Calculated properties

compound	space group	system	functional	theoretical band gap [eV]	lab value
Cu2Ni2InSb	P-4m2	2 + 2 superlattice	HSE06	0.00	-
hexagonal CuCNS	No. 186	-	HSE06	3.49	band gap 3.6 eV
Hf4Ga2BC	R3m	1 + 1 superlattice	optB88-vdW	0.00	-
tetragonal ZrTiGe$_{2}$O$_{8}$	No. 119	1 + 1 superlattice	r²SCAN0	5.59	-
tetragonal Nb$_{2}$CoIrSi$_{2}$	No. 115	2 + 2 superlattice	HSE06	1.27	-
orthorhombic Hf$_{2}$CoNi	No. 38	-	LAK	0.00	-
TiTa	Pmmn	-	optB88-vdW	0.00	-
trigonal AlAg	No. 164	2 + 2 superlattice	MVS	0.00	-